compound & space group & case & measured & theory & calculated bandgap [eV] \\
\hline
α-N & Pa-3 & - & N2 (Pa-3): optical gap = 8.5 eV (film, 6 K, VUV absorption) & DFT (LDA) & 6.78 \\
W8Hg & I4/mmm & at the lattice parameters of Ta8Hg & - & mTASK & 0.00 \\
Bi2O2S & P-3m1 & - & - & DD-RSH-CAM & 2.43 \\
YSc2In2N5 & R-3m & - & - & DFT (PBEsol) & 1.26 \\